{"formula": "Tl2BaO2", "sg": "R-3m", "xc": "r²SCANh", "calculated Eg [eV]": 2.5}
{"formula": "Cs2Y2W3O13", "sg": "C2/c", "xc": "r²SCAN, of the electrons alone, at long wavelengths", "index of refraction (n)": 1.713, "birefringence": 0.097}
{"formula": "TcSO6F", "sg": "P21/c", "xc": "r²SCAN+rVV10", "theoretical density [g/cc]": 3.44, "formation energy ΔEcp relative to the most competing phases [meV per atom]": -4, "cohesive energy (E_coh) [eV per atom]": 4.53}
{"formula": "Fr4CdP2", "sg": "R-3m", "xc": "r²SCAN+rVV10", "theoretical density [g/cc]": 5.49, "formation energy ΔEcp relative to the most competing phases [meV per atom]": -62}
{"formula": "Ca2AuAs", "sg": "Fm-3m", "xc": "PET-OMAD, harmonic (on a structure that the potential relaxed and DFT didn't)", "lowest zone-center optical phonon frequency (MLIP, imaginary shown as negative) [cm⁻¹]": 69, "highest Γ-point phonon frequency without LO-TO splitting (machine-learning potential) [cm⁻¹]": 193, "lowest phonon frequency at cell-doubling wavevectors from a machine-learning potential (negative if imaginary) [cm⁻¹]": 38, "imaginary soft-mode frequency from an ML potential (most negative value, 0 if none) [cm⁻¹]": 0, "highest phonon frequency from a machine-learned interatomic potential [cm⁻¹]": 234, "first moment of the normalised phonon DOS from a machine-learned potential [cm⁻¹]": 120}
{"formula": "Tl5Se3", "sg": "R-3m", "xc": "anisotropic Eliashberg theory in PBEsol", "superconducting transition temperature from anisotropic Eliashberg theory [K]": 0.9}
{"formula": "CuPSe3", "sg": "P-31m", "xc": "PBEsol", "formation energy from the elements [eV per atom]": -0.1}
{"formula": "Mg5PdAl3", "sg": "P-62m", "xc": "r²SCAN", "theoretical density [g/cc]": 2.99, "formation energy ΔEcp relative to the most competing phases [meV per atom]": 141, "cohesive energy (E_coh) [eV per atom]": 2.73, "density of states at the Fermi level [per eV per atom]": 0.40}
{"formula": "h-ZrRuP", "sg": "P-62m", "xc": "r²SCAN", "mean absorption cross section per unit volume of a small sphere in water at wavelengths from 700 to 1350 nm [μm² per μm³]": 4.3, "mean absorption cross section per unit volume of a small sphere in water at wavelengths from 400 to 700 nm [μm² per μm³]": 10.1}
{"formula": "rubidium fluorosulfite (RbSO2F)", "sg": "P21/m", "xc": "r²SCAN+rVV10", "formation energy from the elements [eV per atom]": -2.0}
{"formula": "cubic perovskite TlMnCl3", "sg": "Pm-3m", "xc": "r²SCAN+U+rVV10", "cell volume per atom [Å^3/atom]": 25}
{"formula": "niobium monosulfide (NbS)", "sg": "P-6m2", "xc": "PBEsol with the coupling to phonons", "electronic heat capacity coefficient γel [mJ/(mol K²)]": 4.62}
{"formula": "ZnSb2O3Cl2", "sg": "Pnma", "xc": "r²SCAN+D4", "cell volume per atom [Å^3/atom]": 19, "measured": "volume = 19.29 Å³/atom (298 K, diffraction)"}
{"formula": "lithium chromium oxide (LiCrO2)", "sg": "Fd-3m", "xc": "r²SCAN+U", "largest local moment [μB]": 2.41, "magnetization [T]": 0.00, "lowest energy among non-FM spin configurations, referenced to FM [meV per magnetic atom]": -45, "measured": "LiCrO2 (R-3m): ordered moment = 2.68 μB (for Cr, neutron diffraction)"}
{"formula": "LiLa2TaO6", "sg": "R-3", "xc": "HSE06", "calculated Eg [eV]": 5.8}
{"formula": "BiSb3O6", "sg": "R-3m", "xc": "HSE06", "calculated smallest valence-to-conduction band separation at the same k-point [eV]": 3.88}
{"formula": "ordered Mg0.5Zn0.5Se2C2N2", "sg": "R3", "xc": "HSE06", "calculated Eg [eV]": 2.9}
{"formula": "K2Ta2WO9", "sg": "Cm", "xc": "at 0 K, r²SCAN", "largest linear electro-optic coefficient at constant strain [pm/V]": 85.57, "clamped n³r along the optimal direction [pm/V]": 966.1, "largest clamped electro-optic figure of merit n³r/ε with ε along the field [pm/V]": 12.88}
{"formula": "LuPt", "sg": "Pm-3m", "xc": "PBEsol", "net spin moment [Bohr magnetons per atom]": 0.0}
{"formula": "Li15Cu8Sn6", "sg": "P-3", "xc": "r²SCAN", "formation energy ΔEcp relative to the most competing phases [meV per atom]": 53, "density of states at the Fermi level [per eV per atom]": 0.27}
{"formula": "YBr3", "sg": "P63/mmc", "xc": "r²SCAN+rVV10", "theoretical density [g/cc]": 3.63, "formation energy ΔEcp relative to the most competing phases [meV per atom]": 98, "cohesive energy (E_coh) [eV per atom]": 4.23, "measured": "YBr3 (FeCl3 type, R-3): density = 3.95 g/cm³; YBr3 (R-3): cohesive energy = 4.12 eV per atom (heats of formation)"}
{"formula": "half-Heusler NiZnSb", "xc": "r²SCAN", "flat-surface solar absorptance [%]": 39, "plasmonic figure of merit −ε′/ε″ at 300 nm": 0.00, "R at 300 nm [%]": 41, "visible light transmission (VLT) at 10 nm film thickness [%]": 30}
{"formula": "ScGaHfS5", "sg": "P-3m1", "xc": "r²SCAN+rVV10", "formation energy from the elements [eV per atom]": -1.6}
{"formula": "K2LiAuS2", "sg": "Cccm", "xc": "HSE06", "calculated smallest valence-to-conduction band separation at the same k-point [eV]": 3.51}